DFT results

| Formula | Space group | System | Functional | Calculated direct band gap [eV] | experiment |
|---|---|---|---|---|---|
| Al2Se2ClBr | No. 25 | under biaxial strain of +1.2% in the (001) plane | PBE0 | 3.021 | - |
| BiSbSeTe2 | - | two-dimensional crystal, uniaxially strained in-plane by +1.5%, normal to a shortest lattice vector | r²SCAN | 1.086 | - |
| MgHgS2 | No. 160 | - | HSE | 1.658 | - |
| MgZn2O3 | P3m1 | at 4 GPa | HSE06@PBE | 3.138 | MgZn2O3 (alloy, P63mc): band gap 3.99 eV (film, optical transmission) |